Simulation summary

OPb3Sn [Pm-3m]
functional: PBEsol
incompressibility: 62 GPa

SnZr3 [P63/mmc]
functional: vdW-DF3-opt1
calculated VBM–CBM gap: 0.0 eV
experimental value: SnZr3 (A15, Pm-3n): band gap 0 eV (a metal, no gap)

Be3HgS2Te2 [Cm]
functional: PET-OMat-S (machine-learned potential)
average volume per atom: 23 A^3/atom

Li2Ba2SbAs [P-6m2]
functional: HSE06
calculated minimum vertical band gap: 1.407 eV

O6SbYZn2 [R3]
functional: r2SCAN+D3(BJ)
enthalpy of formation: -2.2 eV per atom

CaZrP2 [R-3m]
functional: LDA
remark: without LO-TO splitting
highest phonon wavenumber at q = 0 (without LO–TO splitting): 333 1/cm

ordered InP0.5As0.5 [C2/m]
functional: PBEsol
Hill shear modulus: 27.94 GPa
E_VRH: 71.67 GPa
Poisson's ratio νH in the Hill approximation: 0.283
hardness (Vickers, empirical estimate): 4.219 GPa
polycrystalline longitudinal elastic wave velocity vl: 4.226 km/s

Rb2YScS4 [P-3m1]
functional: r2SCAN
minimum optical phonon frequency ω_min at the Γ point (imaginary modes negative): 52.79 1/cm
average electronic part of the relative permittivity: 4.768
static refractive index n(0) averaged over directions: 2.184
signed birefringence (nε − nω): -0.255

AsBeK [P-6m2]
functional: PET-MAD-S 1.6+D3(BJ) (machine-learned potential)
minimum optical phonon frequency ω_min at the Γ point (imaginary modes negative): 114.8 1/cm
average lattice thermal conductivity at 300 K: 16.64 W m-1 K-1
phonon thermal conductivity perpendicular to the c-axis at 300 K: 22.68 W m-1 K-1
lattice contribution to the c-axis thermal conductivity at 300 K: 4.577 W m-1 K-1
mean κ_lat of the monoisotopic crystal at T = 300 K: 17.15 W m-1 K-1

Al2RuZr [F-43m]
functional: PBEsol
enthalpy of formation: -0.5 eV per atom

PtAu [P63/mmc]
functional: EAM (force field)
average volume per atom: 16 A^3/atom

NbSSe3W [P3m1], biaxially strained by +1.6% in the (0001) plane, cell otherwise fixed
functional: r2SCAN+D3(BJ)
average DOS within approximately ±0.2 eV of the Fermi level: 0.522 states/eV per atom
E(ε) − E(0): 7.594 meV/atom
mean in-plane stress (negative in compression): 3.582 GPa

Al6AsInP6 [R3m]
functional: PBEsol
harmonic average of the effective mass of holes over crystal directions: 0.381 m0
Hill shear modulus: 42.33 GPa
E_VRH: 108.2 GPa
C11: 145.8 GPa
C12: 53.25 GPa

CuIn2PtTi2 [P-6m2]
functional: BEEF-vdW
calculated VBM–CBM gap: 0.0 eV

ordered CdGeAs0.5P1.5 [C2]
functional: HSE06
harmonic average of the effective mass of holes over crystal directions: 0.180 m0
formation energy referenced to the I-42d phases of CdGeP2 and CdGeAs2: 3.348 meV/atom

Fe2In3Mn [Cmmm]
functional: r2SCAN
average volume per atom: 17 A^3/atom

MgO4Se [I-4]
functional: BLYP
minimum optical phonon frequency ω_min at the Γ point (imaginary modes negative): 106.9 1/cm

MgPt2Ta [P4/mmm]
functional: PBEsol
mass per unit volume: 15.77 g/cm3
⟨dNN⟩: 2.784 Å
a-axis lattice constant: 2.861 Å
cell length c: 7.659 Å
mean distance between the platinum site and the 12 closest atoms: 2.811 Å

Mg2YAu2 [I4/mmm]
functional: MACE-MPA-0 (machine-learned potential)
remark: without LO-TO splitting
highest phonon wavenumber at q = 0 (without LO–TO splitting): 307 1/cm

S2Se4Sn2Ta [P3m1]
functional: r2SCAN+rVV10
remark: without LO-TO splitting
highest phonon wavenumber at q = 0 (without LO–TO splitting): 339 1/cm

InMn2P2 [Cmmm], lattice parameters set to Mn2InB2 values
functional: r2SCAN
remark: without LO-TO splitting
highest phonon wavenumber at q = 0 (without LO–TO splitting): 676 1/cm

As2PSc6Se3 [C2/m], uniaxial [100] strain of +1.2%
functional: PBEsol
average volume per atom: 19 A^3/atom

Ga4TeSe3 [Pm]
functional: MS-B86bl
electron band mass: 0.11 m0

PPbSr [P4/nmm]
functional: HSE12s
C33: 86.69 GPa
C44: 19.82 GPa
Poisson's ratio νH in the Hill approximation: 0.255
polycrystalline longitudinal elastic wave velocity vl: 3.507 km/s
transverse wave speed cT in a polycrystalline solid: 2.011 km/s
θD from elastic constants: 214.0 K

PtRhTaZn [I-4m2]
functional: r2SCAN
electron-phonon resistivity at 300 K: 25 μΩ cm

O4SnTi [I-4m2]
functional: LAK
formation energy referenced to the I41/amd phases of TiO2 and SnO2: 32.30 meV/atom

TeO2 [C2], at 4.5 GPa
functional: r2SCAN
average volume per atom: 14 A^3/atom
experimental value: TeO2 (P41212) at ambient pressure: volume 14.66 Å³/atom (diffraction)

C2Ge3Pb5 [R3m], under 4 GPa pressure
functional: PBEsol
remark: without LO-TO splitting
highest phonon wavenumber at q = 0 (without LO–TO splitting): 485 1/cm

Mo2TaVW4 [P-4m2]
functional: PBEsol
average DOS within approximately ±0.2 eV of the Fermi level: 0.423 states/eV per atom

Nb2Ru [I4/mmm]
functional: revTPSS
average DOS within approximately ±0.2 eV of the Fermi level: 0.889 states/eV per atom
Fermi-surface average of vF: 4.043 10⁵ m/s

AgAuTi [I4mm]
functional: PBEsol
average volume per atom: 16 A^3/atom

MoTiZr [P3m1]
functional: HSE06
remark: without LO-TO splitting
highest phonon wavenumber at q = 0 (without LO–TO splitting): 224 1/cm